Benchmark for MoCl3 (C2/c)

### Volume
| source | value | notes |
|---|---|---|
| r²SCAN+rVV10 | 22.63 Å³/atom | calculated |
| measured | 22.32 Å³/atom | diffraction |